{"compound": "Ge5Si", "space_group": "Imm2", "system": "ε_[100] = -1%, uniaxial", "method": "r²SCAN", "calculated direct gap E_g,dir [eV]": 0.868}
{"compound": "Rb2PtF6", "space_group": "P-3m1", "system": "shear strain of +1.5% between the [11-20] and [1-100] directions", "method": "r²SCAN", "calculated direct gap E_g,dir [eV]": 3.252}
{"compound": "CrMo3O12", "space_group": "Pm", "method": "HSE06", "calculated direct gap E_g,dir [eV]": 2.607}
{"compound": "rhombohedral Al4C3", "space_group": "R-3m", "method": "PBE", "calculated direct gap E_g,dir [eV]": 2.000}
{"compound": "MgZn5O6", "space_group": "R3", "system": "at 4 GPa", "method": "HSE06@PBE", "calculated direct gap E_g,dir [eV]": 2.962}
{"compound": "Na2H2SbCl", "space_group": "Pm", "system": "3 GPa", "method": "LDA", "calculated direct gap E_g,dir [eV]": 0.771}
{"compound": "ordered Mg0.5Zn0.5O", "space_group": "Cm", "system": "shear strain of +4.5% between the [100] and [010] directions", "method": "r²SCAN", "calculated direct gap E_g,dir [eV]": 2.282, "expt.": "Mg0.5Zn0.5O (alloy, P63mc): band gap = 4.5 eV (film)"}
{"compound": "Hf2TiO6", "space_group": "P-3m1", "method": "r2SCAN+rVV10", "calculated direct gap E_g,dir [eV]": 2.422}
{"compound": "ordered In0.5Al0.5Sb", "space_group": "R3m", "system": "biaxial ε_∥ = -0.75%, (0001) plane", "method": "HSE06@PBE", "calculated direct gap E_g,dir [eV]": 1.094}
{"compound": "ordered GaAs0.6Sb0.4", "space_group": "Cm", "system": "biaxial ε_∥ = -3.6%, (001) plane", "method": "PBE0", "remark": "doubtful: the step to a band edge, which was taken from another method's bands, may not hold here", "calculated direct gap E_g,dir [eV]": 1.660, "expt.": "GaAs0.6Sb0.4 (alloy, F-43m): band gap = 0.95 eV (298 K, E0 transition; flash-evaporated films and bulk samples, optical measurement)"}
{"compound": "Pb2TiSnO6", "space_group": "P4/mmm", "method": "HSEsol", "calculated direct gap E_g,dir [eV]": 3.032}
{"compound": "forsterite (Mg2SiO4)", "method": "HSE06@PBE", "calculated direct gap E_g,dir [eV]": 6.725, "expt.": "band gap = 8.7 eV (forsterite, 300 K, normal-incidence specular reflectance)"}
{"compound": "Rb2PtC2", "space_group": "P-3m1", "method": "HSE06@PBE", "calculated direct gap E_g,dir [eV]": 1.879}
{"compound": "stannite Cu2HgSnSe4", "method": "r2SCAN0", "calculated direct gap E_g,dir [eV]": 1.125, "expt.": "band gap = 0.17 eV (stannite, 300 K, direct)"}
{"compound": "MgGeN2", "space_group": "P3m1", "system": "+1% biaxial strain in the (0001) plane", "method": "GW (G₀W₀@PBE)", "calculated direct gap E_g,dir [eV]": 1.120, "expt.": "MgGeN2 (Pna21): band gap = 4.28 eV (film, optical transmittance)"}
{"compound": "ordered AlAs0.5Sb0.5", "space_group": "R3m", "system": "shear strain of +4.5% between the [1-100] and [0001] directions", "method": "PBE+D3(BJ)", "calculated direct gap E_g,dir [eV]": 0.461}
{"compound": "InGa5P3As3", "space_group": "Pm", "system": "ε_[001] = +3%, uniaxial", "method": "PBE0@PBE", "calculated direct gap E_g,dir [eV]": 1.960}
{"compound": "Sr2MgWO6", "space_group": "Fm-3m", "system": "2 GPa", "method": "PBE", "calculated direct gap E_g,dir [eV]": 2.945, "expt.": "Sr2MgWO6 (I4/m) at ambient pressure: optical gap = 3.6 eV (onset of absorption, approximate)"}
{"compound": "ZrSn2S6", "system": "ultrathin sheet, under an in-plane biaxial strain of +1%", "method": "LAK", "calculated direct gap E_g,dir [eV]": 1.948}
{"compound": "ordered SrZr0.5Ti0.5O3", "space_group": "Pmm2", "method": "PBEsol+U", "remark": "doubtful", "calculated direct gap E_g,dir [eV]": 2.694}
{"compound": "BaPbTi2O6", "space_group": "P4/mmm", "method": "r²SCAN", "calculated direct gap E_g,dir [eV]": 2.299}
{"compound": "SrCaSi", "space_group": "Pnma", "system": "+2% biaxial strain in the (001) plane, other dimensions held", "method": "r²SCAN", "calculated direct gap E_g,dir [eV]": 0.755}
{"compound": "LuGaAl2O6", "space_group": "R3", "method": "HSE06", "calculated direct gap E_g,dir [eV]": 5.524}
{"compound": "hexagonal CdTe", "system": "biaxial ε_∥ = -1%, (11-20) plane", "method": "PBE0", "calculated direct gap E_g,dir [eV]": 2.172, "expt.": "CdTe (P63mc): band gap = 1.47 eV (film, UV-Vis absorption)"}